tetragonal Ir<sub>4</sub>Pt in I4/m, No. 87 by PET-OMat-S (machine-learned potential) => volume 14.7 A^3/atom
monoclinic Ca<sub>2</sub>ZrSnN<sub>4</sub> in P2/m, No. 10, at 2 GPa by r²SCAN => frequency of the lowest Γ-point optical mode (negative values denote imaginary frequencies) 96.07 cm-1
hexagonal ZrTe in P-6m2, No. 187, +1.6% biaxial strain in the (10-10) plane by DFT-LDA => frequency of the lowest Γ-point optical mode (negative values denote imaginary frequencies) 198.9 cm-1
trigonal TlGeGaF<sub>6</sub> in P3, No. 143 by GGA-PBEsol (remark: without LO-TO splitting) => highest Γ-point phonon frequency 524 cm-1
monoclinic Ag<sub>3</sub>Al<sub>2</sub>GaSe<sub>6</sub> in C2, No. 5 by r2SCAN0 => calculated band gap E<sub>g</sub> 2.49 eV
rhombohedral YZrPSe in R3m, No. 160 by GGA-PBEsol => Debye characteristic temperature from elastic data 378.5 K
antifluorite Mg<sub>2</sub>Si, +2% biaxial strain in the (111) plane, other dimensions held by HSE => calculated minimum vertical band gap 2.256 eV; vs experimental value: unstrained Mg2Si (Fm-3m): smallest direct gap 2.17 eV (roughly, at 77 K, by reflectivity)
orthorhombic Ta<sub>4</sub>CuAu<sub>2</sub> in Cmmm, No. 65 by SOGGA (remark: without LO-TO splitting) => highest Γ-point phonon frequency 290 cm-1
monoclinic CuInSb in P2<sub>1</sub>/m, No. 11 by GGA-PBEsol => DOS within ~0.2 eV of E<sub>F</sub> 0.409 states/eV per atom, G<sub>VRH</sub> 12.38 GPa, VRH-averaged elastic modulus E 34.65 GPa, ħω_p (directional average) 6.367 eV, (ρλ)_avg over directions 12.07 10⁻¹⁶ Ω m², isotropic Poisson ratio (VRH) 0.400
hexagonal CaPt<sub>2</sub>Zn<sub>3</sub> in P6/mmm, No. 191 by r²SCAN => D<sub>calc</sub> 9.997 g cm⁻³, mean NN distance 2.681 Å, cell length a 5.369 Å, c 4.168 Å, average distance from the Ca site to its 18 nearest neighbors 3.299 Å
rhombohedral HgZn<sub>4</sub>SSe<sub>4</sub> in R3m, No. 160 by TASK => direction-averaged hole mass m<sub>h</sub> (harmonic mean) 0.424 m0
rhombohedral Ba<sub>4</sub>N<sub>2</sub>HI in R-3m, No. 166, +0.75% uniaxial strain along [0001] by AM05 => volume 27.6 A^3/atom
orthorhombic W<sub>2</sub>Re in Cmmm, No. 65 by AM05 => DOS within ~0.2 eV of E<sub>F</sub> 0.720 states/eV per atom
orthorhombic Mg<sub>2</sub>Cd<sub>3</sub>Se<sub>2</sub>Te<sub>3</sub> in Imm2, No. 44, at 2 GPa by PBEsol+D3(BJ) => volume 29.4 A^3/atom
monoclinic VAu<sub>5</sub> in P2/m, No. 10 by SevenNet-l3i5 (machine-learned potential) => ΔE<sub>f</sub> 0.03 eV/atom
trigonal Al<sub>3</sub>PAsSb in P3m1, No. 156 by GGA-PBEsol (remark: doubtful) => ⟨ε<sub>∞</sub>⟩ 10.18, mean κ<sub>lat</sub> (T = 300 K) 26.85 W/(m·K), κ<sub>ph</sub>(300 K) perpendicular to the c axis 30.58 W/(m·K), lattice contribution to the c-axis thermal conductivity at 300 K 19.39 W/(m·K), isotopically pure lattice thermal conductivity κ<sub>pure</sub> at 300 K, averaged over x, y and z 27.18 W/(m·K), polarization-averaged long-wavelength refractive index 3.190
InAlTe2 in R-3m by r²SCAN => DOS within ~0.2 eV of E<sub>F</sub> 0.168 states/eV per atom, ⟨v<sub>F</sub>⟩ 7.180 10⁵ m/s, ħω_p (directional average) 2.864 eV, free-carrier plasma energy in the ab plane 2.629 eV, c-axis Drude plasma frequency 3.283 eV, (ρλ)_avg over directions 48.68 10⁻¹⁶ Ω m²
orthorhombic Cr<sub>2</sub>Ir in Cmcm, No. 63 by BEEF-vdW => DOS within ~0.2 eV of E<sub>F</sub> 1.249 states/eV per atom
triclinic SnGe<sub>3</sub>RuP<sub>4</sub> in P1, No. 1 by GGA-PBEsol => volume 18.8 A^3/atom
rhombohedral Al<sub>2</sub>In<sub>2</sub>GaN<sub>5</sub> in R-3m, No. 166 by GGA-PBEsol => frequency of the lowest Γ-point optical mode (negative values denote imaginary frequencies) 87.23 cm-1, ⟨ε<sub>∞</sub>⟩ 7.634, polarization-averaged long-wavelength refractive index 2.763, n<sub>e</sub> − n<sub>o</sub> 0.072
cubic Mn<sub>2</sub>CoAl in F-43m, No. 216, +1.5% shear strain between [110] and [001] by r²SCAN (remark: doubtful: the run may have ended in a false, metastable or unconverged electronic or spin state) => largest on-site spin moment 3.660 μB
tetragonal HfTiZn in P4/nmm, No. 129 by HSE (remark: doubtful: it relaxed to a cell whose proportions differ from the given one's by over 8%) => C<sub>33</sub> 144.6 GPa, C<sub>44</sub> 58.91 GPa, isotropic Poisson ratio (VRH) 0.302
tetragonal RuPt<sub>2</sub>AuAl<sub>2</sub> in P-4m2, No. 115 by r²SCAN (remark: doubtful) => bulk resistivity at room temperature 29.5 micro-ohm cm
tetragonal AuAg in I4<sub>1</sub>/amd, No. 141 by DFT-LDA => DOS within ~0.2 eV of E<sub>F</sub> 0.266 states/eV per atom, ⟨v<sub>F</sub>⟩ 12.27 10⁵ m/s
rhombohedral InSc<sub>3</sub>SeTe<sub>5</sub> in R3m, No. 160 by vdW-DF2 => ΔE<sub>f</sub> -1.00 eV/atom
B2 MgTl in Pm-3m by GGA-PBEsol => volume 23.7 A^3/atom; vs experimental value: volume 23.88 Å³/atom (diffraction)
monoclinic Tl<sub>2</sub>Pb<sub>2</sub>S<sub>3</sub> in C2/m, No. 12, +1% biaxial strain in the (001) plane by r2SCAN+rVV10 => cell length a 14.07 Å, cell parameter along the b axis 4.186 Å, c 6.700 Å, D<sub>calc</sub> 7.758 g cm⁻³, mean NN distance 2.783 Å, smallest first-neighbour distance of thallium 2.915 Å
trigonal CsLiZrF<sub>6</sub> in P312, No. 149 by PET-MAD-S 1.6 (machine-learned potential) => K<sub>0</sub> 27 GPa
orthorhombic CsCaI<sub>3</sub> in Cmcm, No. 63 by RS-DDH => calculated minimum vertical band gap 5.786 eV
SrRuZnH6 in R3m by GGA-PBEsol => calculated band gap E<sub>g</sub> 2.17 eV
tetragonal Ta<sub>5</sub>Fe in P4/mmm, No. 123, -2.4% biaxial strain in the (100) plane by DFT-LDA => magnetization M 0.03 μB per atom
tetragonal Na<sub>2</sub>GeN<sub>2</sub> in I4/mmm, No. 139, +1.5% biaxial strain in the (100) plane by GGA-PBEsol => ΔE vs. the undeformed cell 2.581 meV atom⁻¹, ⟨σ<sub>∥</sub>⟩ (tension positive) 1.653 GPa